Within HSE06, the (001) surface of YAlO3 [Pnma] (10.3 Å film) is found to have a VBM depth below vacuum of 7.00 eV.
Within r²SCAN+D3(BJ), a 2D form of ordered Hf<sub>0.5</sub>Zr<sub>0.25</sub>Ti<sub>0.25</sub>Se<sub>2</sub> [P2] (1 layer thick) is found to have a VBM depth below vacuum of 5.77 eV.
A 2D form of ordered MoSe<sub>1.5</sub>Te<sub>0.5</sub> [P2/m] (2-layer slab) was studied in EV93, where its VBM depth below vacuum equals 4.27 eV.
Within HSE06, the (11-20) face of Si<sub>3</sub>C [P-6m2] (8.5 Å thick layer) is found to have a VBM depth below vacuum of 5.07 eV.
Within HSE06, the (100) face of Ni<sub>2</sub>Ge<sub>3</sub>O<sub>8</sub> [C2/m] (4.7 Å thick layer) is found to have a VBM depth below vacuum of 6.93 eV.
The (11-20) face of Rb<sub>2</sub>MgFeH<sub>6</sub> [P-3m1] (11.9 Å thick layer) was studied in r2SCAN, where its VBM depth below vacuum equals 2.49 eV.
Within HISS, a sheet of CrPO5 [P4/n] (2 layers) is found to have a VBM depth below vacuum of 9.90 eV.
The (100) surface of Li2BaGeO4 [I-42m] (10.8 Å film) was studied in PBEsol, where its VBM depth below vacuum equals 5.93 eV.
Within r²SCAN+rVV10, a sheet of TiMo2S3Se3 [Cm] (1 layer) (remark: doubtful) is found to have a VBM depth below vacuum of 6.05 eV.
The (100) face of SrSeO<sub>4</sub> [Cmcm] (11.2 Å thick layer) was studied in HSEsol, where its VBM depth below vacuum equals 8.74 eV.
Within optPBE-vdW, the (110) surface of NaLiZnSe2 [C2/m] (15.2 Å film) is found to have a VBM depth below vacuum of 5.28 eV.
Within HISS, a thin (100)-oriented layer of CaBi<sub>2</sub>F<sub>8</sub> (thickness ≈ 8 Å, indices referred to the ordered cell, H substituted for the outermost F) is found to have a VBM depth below vacuum of 6.79 eV.
The (100) face of KNaLaNbO<sub>5</sub> [P4/nmm] (5.8 Å thick layer) was studied in MS0, where its VBM depth below vacuum equals 5.18 eV.
Within PBEsol, the (100) face of Ga<sub>3</sub>AlBAs<sub>5</sub> [Imm2] (7.7 Å thick layer) is found to have a VBM depth below vacuum of 4.76 eV.
Within r2SCAN, the (100) face of Cs<sub>2</sub>Rb<sub>2</sub>OAt<sub>2</sub> [I4/mmm] (5.7 Å thick layer) is found to have a VBM depth below vacuum of 3.08 eV.
The (001) face of Na<sub>2</sub>AgCl<sub>3</sub> [I4/mmm] (8.3 Å thick layer) was studied in N12-SX, where its VBM depth below vacuum equals 5.60 eV.
Within OFR2, a 2D form of P<sub>2</sub>S<sub>3</sub> [Pmn2<sub>1</sub>] (1 layer thick) is found to have a VBM depth below vacuum of 6.07 eV.
The (001) face of SnO<sub>2</sub> [Fd-3m] (11.2 Å thick layer) was studied in LDA, where its VBM depth below vacuum equals 6.73 eV. When SnO2 (rutile, P42/mnm) is measured, the ionisation energy is 8.5 eV.
The (100) face of ordered Mg<sub>0.5</sub>Zn<sub>0.5</sub>Se [Pmn2<sub>1</sub>] (10.2 Å thick layer) was studied in vdW-DF-cx, where its VBM depth below vacuum equals 5.90 eV.
Within LDA, the (100) face of K<sub>2</sub>CdGeO<sub>4</sub> [I-4] (14.7 Å thick layer) is found to have a VBM depth below vacuum of 5.78 eV.
A 2D form of TiS<sub>2</sub>I<sub>2</sub> [P-1] (1 layer thick) was studied in r²SCAN+D3(BJ), where its VBM depth below vacuum equals 6.07 eV.
A sheet of W2MoS6 [Cm] (1 layer) was studied in HSE06@PBE, where its VBM depth below vacuum equals 5.97 eV.
Within PBEsol, the (010) face of Ag<sub>2</sub>HgSnS<sub>3</sub>Te [Cm] (8.2 Å thick layer) is found to have a VBM depth below vacuum of 5.79 eV.
The (010) face of Pb<sub>3</sub>S<sub>2</sub>Se [C2/c] (19.0 Å thick layer) was studied in sX-LDA, where its VBM depth below vacuum equals 4.73 eV.
Within LDA, a sheet of TiSn4S5Se5 [Cm] (1 layer) (remark: doubtful) is found to have a VBM depth below vacuum of 5.92 eV.
The (100) face of NaBTiO<sub>4</sub> [I-4] (7.4 Å thick layer) was studied in r2SCAN, where its VBM depth below vacuum equals 5.41 eV.
Within r2SCAN, the (001) face of La<sub>2</sub>GaN<sub>3</sub> [C2/c] (17.8 Å thick layer) is found to have a VBM depth below vacuum of 4.01 eV.
The (010) face of Cs<sub>2</sub>PbSn<sub>2</sub>Te<sub>4</sub> [C2/m] (4.4 Å thick layer) was studied in HSE06, where its VBM depth below vacuum equals 4.84 eV.
Within TASK, the (0001) face of MgNiO<sub>3</sub> [R-3] (13.5 Å thick layer) is found to have a VBM depth below vacuum of 6.67 eV.
Within HSE06, the (010) face of RhNbO<sub>4</sub> [P2/c] (5.7 Å thick layer) is found to have a VBM depth below vacuum of 8.00 eV.
A sheet of CrAlSe3 [P21/m] (2 layers) was studied in HSE06, where its VBM depth below vacuum equals 6.16 eV.
Within WC, the (100) face of ZnO [I4/m] (8.2 Å thick layer) is found to have a VBM depth below vacuum of 5.65 eV. Experiment gives ZnO (P63mc) an ionisation energy of 7.82 eV (photothreshold).